First-principles data

| Compound | Space group | experiment | Method | Cell volume per atom [A^3/atom] |
|---|---|---|---|---|
| Ir3Si | I4/mcm | - | r²SCAN | 13.7 |
| triclinic Co₁₃Ir₂ | P1̄, triclinic | - | r²SCAN | 11.5 |
| hexagonal YCuSi | P6₃/mmc, hexagonal | volume = 18.49 Å³/atom (diffraction) | r²SCAN | 18.6 |
| Ruddlesden-Popper SrLa₂Al₂O₇ | - | - | HSE06 | 12.0 |